Calculated properties

| compound | space group | system | experiment | functional | remark | result |
|---|---|---|---|---|---|---|
| ordered InSe0.5S0.5 | - | 2D sheet, +1% in-plane biaxial strain | - | PBE | doubtful | ionization potential 6.0 eV |
| TiZr2O6 | P-3m1 | - | - | PBEsol | - | calculated minimum vertical band gap 1.932 eV |
| SnZrPb2O6 | R3m | - | - | PBE | doubtful: it includes the strain energy of another functional's geometry | ΔE relative to P4/mmm -44.51 meV per atom |
| rhombohedral BiAlO3 | R3c | - | - | HSE06 | - | calculated band gap 4.1 eV |
| Ni2Fe | Fd-3m | - | - | EAM (force field) | - | ΔE relative to Cmmm 278.9 meV per atom |
| WMoCSi | Pmm2 | -0.5% biaxial strain in the (100) plane | - | LDA | - | density of states within about 0.2 eV of the Fermi energy 0.446 states/eV per atom; average electron speed at the Fermi level 4.127 10⁵ m/s; strain energy per atom 0.757 meV per atom; average of the two in-plane principal stresses (tension taken as positive) -1.586 GPa |
| ordered Ba0.5Sr0.5Hf0.5Zr0.5O3 | R-3m | under uniaxial strain of -1% in the [1-100] direction | - | PET-MAD-S 1.6 (machine-learned potential) | - | strain energy per atom 1.111 meV per atom; uniaxial stress (tension positive) -2.440 GPa |
| Rb3Mn2O4 | Cmcm | - | - | PBE+U | - | volume 21 Å³/atom |
| ZnO (zinc oxide) | - | - | volume 11.90 Å³/atom (293 K, diffraction) | revPBE | - | volume 13 Å³/atom |
| ScTaO4 (scandium tantalate) | P-4m2 | - | - | AM05 | - | calculated minimum vertical band gap 2.842 eV |
| MgO (magnesium oxide) | - | 2D sheet | - | HSE06 | - | calculated minimum vertical band gap 4.898 eV |
| VZr3CN3 | Amm2 | - | - | PBE | - | net spin moment 0.1 μB/atom |
| ferroelectric lithium tantalate | - | +0.75% biaxial strain parallel to (0001) | unstrained LiTaO3 (R3c): volume 10.56 Å³/atom (diffraction) | PET-MAD-S 1.6+D3(BJ) (machine-learned potential) | - | volume 10 Å³/atom |
| PdCo | P-6m2 | - | - | r²SCAN+rVV10 | - | volume 13 Å³/atom |
| 4H-germanium | - | input structure in space group P63/mmc | Ge (Fd-3m): longitudinal speed of sound 5.18 km/s (293 K); Ge (cubic, Fd-3m): transverse speed of sound 3.2 km/s; Ge (diamond, Fd-3m): Poisson's ratio 0.27 (300 K), Knoop hardness 800 kgf/mm², or 7.85 GPa (298 K), Debye temperature 370 K (0 K) | PBEsol | - | isotropic Poisson ratio (VRH) 0.224; Vickers hardness predicted by an empirical model 6.663 GPa; polycrystalline longitudinal elastic wave velocity v_l 4.859 km s⁻¹; shear sound speed (polycrystalline) 2.900 km s⁻¹; θ_D from the mean sound velocity 336.1 K |
| LiBS2 (lithium metathioborate) | P3m1 | - | - | r2SCAN | doubtful: the k-points may have missed a band edge, or a crossing of bands | m_e* 0.40 m₀ |